First-principles data

LiNbIrAl (F-43m); r2SCAN (remark: doubtful: the gap is so narrow that the bands may be inverted); electron band mass 0.26 m_e
cubic rubidium hexaiodopalladate(IV), K substitutional on Rb, 1/8 substitution; LDA; computed gap between the highest occupied and lowest unoccupied levels 0.025 eV
SnGe3 (Imm2), (010) surface, 13.7 Å film, hydrogen-capped; r2SCAN; average DOS within approximately ±0.2 eV of the Fermi level 0.022 states/eV per atom
Y$_3$PtGa$_3$Sn$_2$ (P$\bar{6}$2m), (10$\bar{1}$0) facet, 18.8 Å thick; optB88-vdW; work function 3.42 eV
Pd$_8$Al$_2$Sb (C2/m), (100) facet, 6.6 Å thick; BEEF-vdW (remark: doubtful: it includes the strain energy of another functional's geometry); surface formation energy 1.58 J m-2
double perovskite La2NiRuO6(010) surface, 5.6 Å film; r²SCAN+rVV10; magnetization M 0.40 μB per atom
CuAl2-type Fe$_2$B; PBEsol; average DOS within approximately ±0.4 eV of the Fermi level 0.875 states/eV per atom; degree of spin polarisation around E$_F$ -4.74 %; largest on-site spin moment 1.693 Bohr magnetons [experiment: ordered moment = 1.9 μB (tetragonal CuAl2-type, for Fe)]
MoSi2-type Zr$_2$Cu, (110) facet, 4.5 Å thick; PBEsol; work function 3.97 eV
Pt3AuZn2 (P4/mmm); PBEsol; average DOS within approximately ±0.4 eV of the Fermi level 0.347 states/eV per atom
SrTl$_2$O$_2$ (R$\bar{3}$m); rVV10; elastic tensor component C$_{33}$ 44.99 GPa; elastic tensor component C$_{44}$ 16.86 GPa; Hill-averaged Poisson ratio 0.286
Ag$_2$CrBr$_6$ (R$\bar{3}$), 2D sheet, 1L; rev-vdW-DF2; average DOS within approximately ±0.2 eV of the Fermi level 0.942 states/eV per atom; degree of spin polarisation around E$_F$ 36.47 %; largest on-site spin moment 2.843 Bohr magnetons
Cs$_2$SnBrCl$_3$I$_2$ (Fmm2); rSCAN (remark: doubtful); directional harmonic mean hole mass ⟨1/m$_h$*⟩⁻¹ 1.115 m_e
HfZn3Ga3 (R-3m), Ni substituting for Zn, 16.7% Ni; r2SCAN; average DOS within approximately ±0.4 eV of the Fermi level 0.429 states/eV per atom
Cs$_2$RbAg$_3$As$_2$ (R$\bar{3}$m); PET-MAD-S 1.6+D3(BJ) (machine-learned potential); θ$_D$ from the mean sound velocity 107.5 K
hexagonal Sb$_2$Te, Fe atom occupying a Sb lattice site (site 2 of 3), 1 out of 24; r2SCAN (remark: doubtful: it includes the strain energy of another functional's geometry); ΔE$_{sub}$ 0.31 eV
CdSbO$_2$F (P2$_1$/m), 2D sheet, 1L; r²SCAN+D4; ionisation energy 6.35 eV
MgVO$_3$ (Cmcm), Cl atom occupying an O lattice site (2-fold site), 1 out of 18; r2SCAN; net μ$_{spin}$ per cell 7 Bohr magnetons; largest on-site spin moment 1.569 Bohr magnetons
GeSi2 (Fmmm), As substituting for Ge (next to 2 Ge and 2 Si), 1 in 12; vdW-DF2 (remark: doubtful: it includes the strain energy of another functional's geometry); ΔE$_{sub}$ 0.39 eV
BaAuGe (P6$_3$/mmc), Rb atom occupying a Ba lattice site, x_Rb = 12.5%; r2SCAN; average DOS within approximately ±0.4 eV of the Fermi level 0.656 states/eV per atom
HfTiCu$_2$Ge$_4$ (P4mm), Zr atom occupying a Ti lattice site, 1 out of 4; r2SCAN; average DOS within approximately ±0.4 eV of the Fermi level 0.385 states/eV per atom
LiScI$_4$ (C2/m), 2D sheet, 1L; sX-LDA; computed bandgap 2.36 eV
Sr$_2$SnS$_3$ (C2/c); B3PW91; computed bandgap 2.95 eV
Cs2SrPb2Se4 (C2/m), (100) surface, 8.3 Å film; PBEsol; ionisation energy 4.43 eV
GaB$_4$P$_4$Sb (I$\bar{4}$), neutral Ga-on-Sb antisite defect, 40-atom simulation cell; r2SCAN; average outward displacement of the defect's nearest neighbors -0.049 angstrom; displacement d$_{max}$ of the most displaced host atom 0.052 angstrom